Computed values

Crystal	Space group	System	Method	Atomic volume [Å3/atom]	experimental value
SnBeAg$_2$Se$_4$	I$\bar{4}$, No. 82	-	r2SCAN+rVV10	24.1	-
Sc$_{0.75}$Mn$_{0.25}$B$_2$	P6/mmm, No. 191	chemically disordered alloy	r2SCAN meta-GGA	9.6	-
Ge0.625Sn0.375Se	Pnma	random alloy	r2SCAN+rVV10	25.1	-
L12 Pt$_3$Zr	-	-	r2SCAN meta-GGA	16.3	volume 15.88 Å³/atom (diffraction)
Ga$_{0.633}$Ru$_{0.367}$As	F$\bar{4}$3m, No. 216	chemically disordered alloy	r2SCAN meta-GGA	21.9	-
Ca$_3$Ge$_{0.619}$Sn$_{0.381}$O	Pm$\bar{3}$m, No. 221	chemically disordered alloy	r2SCAN meta-GGA	21.4	-
NiW$_{0.375}$Mo$_{0.625}$O$_4$	P2/c, No. 13	chemically disordered alloy	r2SCAN+U	10.7	-
spinel Cr$_2$MnS$_4$	Fd$\bar{3}$m, No. 227	-	r2SCAN meta-GGA	18.4	volume 18.45 Å³/atom (diffraction)
gamma-Ca2SiO4	Pnma	-	r2SCAN meta-GGA	13.7	volume 13.72 Å³/atom (diffraction)
Ta1.5Ti0.5AlC	P63/mmc	random alloy	r2SCAN meta-GGA	14.1	-
δ-Gd$_2$Si$_2$O$_7$	Pnma, No. 62	-	r2SCAN meta-GGA	13.2	Gd2Si2O7 (P-1): volume 12.29 Å³/atom (diffraction)
chalcopyrite Ga$_{0.5}$Al$_{0.5}$P	-	-	r2SCAN meta-GGA	20.4	-
Zn$_{0.75}$Cd$_{0.25}$TiO$_3$	R$\bar{3}$, No. 148	chemically disordered alloy	r2SCAN meta-GGA	10.7	-
CuBS0.75Se1.25	I-42d, no. 122	random solid solution	r2SCAN meta-GGA	15.8	-
Ti$_4$NiS$_8$	C2/m, No. 12	-	r2SCAN meta-GGA	17.6	-
Pd$_{0.25}$Ir$_{0.75}$F$_4$	Fdd2, No. 43	chemically disordered alloy	r2SCAN meta-GGA	12.8	-